Measurements on unstrained MgS (Fm-3m) find a highest zone-centre phonon of 240 cm⁻¹ (infrared spectroscopy). At the DFT-PBEsol level, rock-salt MgS (space group Fm-3m, No. 225) (-1% uniaxial strain along [001]) (remark: without LO-TO splitting) shows a top zone-centre optical mode of 269 cm⁻¹.
According to PET-OMat-S (machine-learned potential), C1 Ga1 Ge1 V1 (space group R3m, No. 160) has a lowest zone-center optical phonon frequency (negative if imaginary) of 74.51 cm⁻¹.
At the PBEsol+D3(BJ) level, β-Cu2P2O7 shows a magnetic moment per atom of 0.16 μB/atom.
At the DFT-PBE level, C5 Ta8 (space group R-3m, No. 166) shows a volume per atom of 13.2 Å³/atom.
According to DFT-r2SCAN, ordered Si0.5Ge0.2Sn0.3 (space group R3m, No. 160) (remark: doubtful) has a DOS near E_F (about ±0.2 eV) of 0.116 states/eV per atom.
According to PET-OMAD-S (machine-learned potential), ScBN2 (space group P3m1) has a formation energy from the elements of -0.83 eV atom⁻¹.
At the GFN1-xTB (tight binding) level, ordered Ga0.8Al0.2P (space group Cm, No. 8) shows a lowest zone-center optical phonon frequency (negative if imaginary) of 82.30 cm⁻¹.
According to DFT-r2SCAN, Se5 Ta1 V1 (space group I4mm, No. 107) (at 4 GPa) has a DOS near E_F (about ±0.2 eV) of 0.567 states/eV per atom.
At the DFT (LDA) level, ordered In0.2Ga0.8P (space group I-4, No. 82) (on the lattice of InGa4As5) shows a computed direct band gap of 0.520 eV.
At the DFT-PBEsol level, C3 Hf2 N1 Zr2 (space group R3m, No. 160) (+3% uniaxial strain along [0001], other dimensions held) shows a DOS near E_F (about ±0.2 eV) of 0.172 states/eV per atom, an energy relative to the unstrained structure of 15.76 meV per atom and a tension-positive uniaxial stress of 13.79 GPa.
At the DFT-HSE06 level, Ge1 Sc2 Se2 Te2 (space group Imm2, No. 44) shows a computed energy gap of 0.53 eV.
According to MACE-MPA-0 (machine-learned potential), N3 Nb1 Ta1 V1 (space group Pm, No. 6) (+2.4% biaxial strain in the (100) plane) has an energy relative to the unstrained structure of 21.79 meV per atom and a mean in-plane normal stress in the tension-positive convention of 13.85 GPa.
According to DFT-PBE, Al2 La1 Lu1 O6 (space group Imm2, No. 44) has a density of 7.210 g cm⁻³, a mean nearest-neighbour (NN) spacing of 1.989 Å, a unit-cell parameter a of 5.334 Å, a unit cell dimension b of 7.527 Å, a cell length c of 5.321 Å and a Lu-site bond length averaged over the 5 nearest neighbours of 2.275 Å.
According to DFT-PBE, CdZnS2 (space group P-4m2) (on the lattice of CdZnSe2) has a hole effective mass (harmonic mean over directions) of 0.271 m_e.
At the DFT (LDA) level, Si4 Ta1 V1 (space group P2, No. 3) (+3% biaxial strain in the (001) plane) shows a DOS near E_F (about ±0.4 eV) of 0.412 states/eV per atom and a mean in-plane normal stress in the tension-positive convention of 12.73 GPa.
At the GW (G₀W₀@PBE) level, ordered Ga0.5Al1.5BN3 (space group P3m1, No. 156) (at 12 GPa) shows a computed direct band gap of 5.419 eV.